DFT results

Crystal; Space group; Case; experiment; Functional; Remark; Result
wurtzite aluminum nitride; -; -2.25% biaxial strain in the (11-20) plane; unstrained AlN (P63mc): refractive index = 2.15 (infrared); HSE06+BSE; -; 589 nm refractive index with excitonic contributions included 2.195
NbMoPd; P4/nmm; -; -; HSE; -; K0 229 GPa
ordered Sc0.75In0.25N; I4/mmm; at 1.5 GPa; -; r²SCAN; -; "a-axis length 4.536 Å; lattice constant c 9.101 Å; mass per unit volume 5.421 g cm⁻³; ⟨dNN⟩ 2.242 Å; minimum first-shell distance around Sc 2.198 Å; longest Sc–X distance (X = first-shell neighbor) 2.275 Å"
ordered Hf1.5Ti0.5Zr2N; Fmmm; -; -; optB86b-vdW; doubtful: it includes the strain energy of another functional's geometry; ΔE_mix vs. P4/mmm Hf2Zr2N and P4/mmm Ti2Zr2N 6.417 meV/atom
Ba5O8SrZr; Immm; -; -; SevenNet-0 (machine-learned potential); -; average volume per atom 21 A^3/atom
L12 titanium trialuminide; Pm-3m; -; -; TM; -; average volume per atom 15 A^3/atom
BIn2LaRu2; P4/mmm; -; -; GGA-PBEsol; without LO-TO splitting; highest Γ-point phonon frequency 488 cm-1
TaW3; Immm; -; -; GGA-PBEsol; -; average volume per atom 16 A^3/atom
Ag2AsCuO4; I-4; -; -; r²SCAN; -; calculated E_gap 0.0 eV
ilmenite magnesium titanate; -; -3% uniaxial strain along [0001]; unstrained MgTiO3 (R-3): volume = 10.25 Å³/atom (diffraction); vdW-DF-cx; -; average volume per atom 10 A^3/atom
Br5GaLi4; I4/m; -; -; GGA-PBEsol; -; "hole conductivity effective mass (directional harmonic mean) 0.433 m0; modulus of rigidity (Hill average) 14.33 GPa; Young's modulus E in the Hill approximation 36.49 GPa; VRH Poisson's ratio 0.273; speed of sound (longitudinal, polycrystalline) 3.505 km s⁻¹"
AsBSi2; I-42d; +0.5% biaxial strain in the (100) plane; -; WC; -; calculated E_gap 0.0 eV
CaF2-type platinum dialuminide; -; +1.12% shear strain between [001] and [110]; -; r²SCAN; -; "⟨dNN⟩ 2.552 Å; minimum first-shell distance around Al 2.552 Å; longest Al–X distance (X = first-shell neighbor) 2.562 Å"
AlGa2Y6Zn3; Immm; +3.6% uniaxial strain along [001]; -; HSE; -; "D(E) averaged from about 0.4 eV below to about 0.4 eV above EF 0.486 states/eV per atom; strain-induced change in total energy 10.30 meV/atom; σ (uniaxial, tension positive) 3.949 GPa"
rutile germanium dioxide; -; +4.5% shear strain between [001] and [110]; -; SevenNet-l3i5+D3(BJ) (machine-learned potential); -; "strain-induced change in total energy 8.287 meV/atom; shearing stress (τ) 6.187 GPa"
CoCuP; F-43m; -; -; HSE; without LO-TO splitting; highest Γ-point phonon frequency 353 cm-1
As3Ir4SbSe4; R3; -; -; DD-RSH-CAM; -; calculated E_gap 1.9 eV
CaGa2PdSi; I4mm; -; -; HSE; -; wavenumber of the lowest-lying optical phonon at the Brillouin zone centre (negative if imaginary) 128.7 cm-1
ordered Mg0.5Zn0.5BeS2; P-42m; +2% biaxial strain in the (001) plane; -; HSE; -; calculated E_gap 4.2 eV
PdTaZn2; P4/mmm; -; -; HSE; -; Debye temperature (elastic) 295.5 K
PtSe6SnTi; Cm; -; -; evGW@r2SCAN; -; calculated lowest direct band-gap energy E_dir 1.581 eV
AsC2InMo4; P-6m2; -; -; WC; -; formation energy -0.1 eV per atom
Mg3O6Sc2; R3m; -; -; GAM; -; calculated lowest direct band-gap energy E_dir 2.849 eV
AlIn4N4P; Imm2; -; -; HSE; doubtful: it includes the strain energy of another functional's geometry; ΔE_mix vs. Imm2 In4AlP5 and Imm2 In4AlN5 102.9 meV/atom